| crystal | symmetry | case | measured | method | result |
|---|---|---|---|---|---|
| Pt5NiGe3 | Amm2 | (010) surface, 5.8 Å film | - | r2SCAN | E<sub>surf</sub> 1.31 J/m^2 |
| Ba<sub>4</sub>B<sub>2</sub>N<sub>4</sub>O | Cmce, #64 | Sr<sub>Ba</sub> center (10-fold site), 1 in 16 | - | r2SCAN | unit-cell parameter a 15.77 Å; lattice constant b 7.276 Å; lattice parameter c 7.300 Å; mean distance between the dopant and its 10 nearest neighbours 2.911 Å; volume change per atom -0.851 % |
| Ba<sub>2</sub>ZnGa<sub>3</sub>Al<sub>4</sub> | P-4m2, #115 | Al<sub>Ga</sub><sup>0</sup> center (4-fold site), 30-atom cell | - | r2SCAN | electronic density of states near the Fermi level (within about 0.4 eV) 0.269 states/eV per atom |
| In<sub>5</sub>Ga<sub>2</sub>P<sub>5</sub>As<sub>2</sub> | Cm, #8 | Hg<sub>In</sub> center (site 1 of 5), 1 in 15 | - | r2SCAN | unit-cell parameter a 7.132 Å; lattice constant b 4.120 Å; lattice parameter c 23.81 Å; mean distance between the dopant and its 4 nearest neighbours 2.552 Å; volume change per atom -0.166 % |
| Zr<sub>2</sub>Pd<sub>9</sub>Ge | P4/mmm, #123 | - | - | optPBE-vdW | electronic density of states near the Fermi level (within about 0.4 eV) 0.225 states/eV per atom |
| MgScZr2C | P4/mmm | In substituting for Mg, 1 in 8 | - | PBEsol | substitutional energy -1.63 eV |
| Ra<sub>2</sub>LuSbO<sub>6</sub> | Fm-3m, #225 | - | - | r2SCAN | formation energy from the elements -2.88 eV/atom |
| enargite-type Cu<sub>3</sub>PS<sub>4</sub> | - | - | a = 7.289, b = 6.334, c = 6.083 Å (single crystal, 296 K, single-crystal XRD, on the paper's own axes) | r2SCAN | unit-cell parameter a 7.217 Å; lattice constant b 6.287 Å; lattice parameter c 6.036 Å |